Computed values

Crystal & Space group & System & Functional & Remark & Result & experiment \\
\hline
BaSrTi2O6 & Amm2 & -4.5% uniaxial strain along [001], other dimensions held & DFT (PBEsol) & - & computed direct gap E_g,dir 1.797 eV & BaSrTi2O6 (alloy, Pm-3m): smallest direct gap = 3.96 eV (film, optical transmittance) \\
Co₂Ir & C2/c, monoclinic & (001)-plane biaxial strain: -0.75% & DFT (PBE) & doubtful & magnetic moment per atom 1.10 μB per atom & - \\
SnTiO₄ & Pnc2, orthorhombic & - & r2SCAN meta-GGA & - & unit-cell parameter a 5.062 Å; unit-cell edge length b 4.657 Å; c lattice constant 5.676 Å; density 5.723 g/cc; mean nearest-neighbour distance 1.919 Å & - \\
W₃TaS₈ & Pmm2, orthorhombic & (010)-plane biaxial strain: -2% & DFT-LDA & - & DOS within ~0.4 eV of E_F 0.263 states/eV per atom & - \\
Si₂CGe & P3m1, trigonal & - & DFT (PBE) & - & average volume per atom 15.5 Å3/atom & - \\
AlGaIn₂P₄ & P4̄m2, tetragonal & constrained to the In₂GaAlAs₄ lattice & HSE06 hybrid DFT & - & computed direct gap E_g,dir 1.055 eV & - \\
ZrHfCd₂O₆ & I4/m, tetragonal & - & DFT (PBE) & - & heat of formation -2.40 eV/atom & - \\
WTaS₄ & - & 2D form, uniaxial strain of +1.5% in the sheet plane, transverse to the shortest primitive vector & DFT (PBEsol) & - & work function Φ 5.89 eV & - \\
WNbS₂Se₂ & Pm, monoclinic & under uniaxial strain of -1.5% in the [010] direction & PBE+D3(BJ) & - & DOS within ~0.4 eV of E_F 0.385 states/eV per atom; elastic strain energy 2.700 meV/atom; uniaxial tensile stress (negative in compression) -2.752 GPa & - \\
Al4As3P & P-43m & - & HSE06 hybrid DFT & - & computed band gap 2.05 eV & - \\
Ga₂Al₃P₃As₂ & R3m, rhombohedral & - & DFT (PBEsol) & - & average volume per atom 21.3 Å3/atom & - \\
Bi₄Au₂YLu & P4mm, tetragonal & - & MACE-MPA-0 (machine-learned potential) & - & average volume per atom 26.8 Å3/atom & - \\
CaSrO4 & I422 & +3% uniaxial strain along [001] & r2SCAN meta-GGA & - & elastic strain energy 7.763 meV/atom; uniaxial tensile stress (negative in compression) 6.558 GPa & - \\
Ge3Sb4 & I-43d & - & SevenNet-l3i5 (machine-learned potential) & - & v_L (polycrystal) 1.621 km s⁻¹; shear sound speed (polycrystalline) 0.905 km s⁻¹; Debye temperature from elastic constants 98.01 K & - \\
SiO2 & Fd-3m & at 1.5 GPa & LDA (VWN) & - & computed band gap 5.26 eV & SiO2 (hexagonal, P3121) at ambient pressure: band gap = 8.9 eV (direct) \\
Ni₂Fe & Cmmm, orthorhombic & - & DFT-LDA & - & DOS within ~0.2 eV of E_F 0.871 states/eV per atom; spin polarization P close to the Fermi level -54.12 %; largest local spin magnetic moment μ_spin 2.509 μ_B & - \\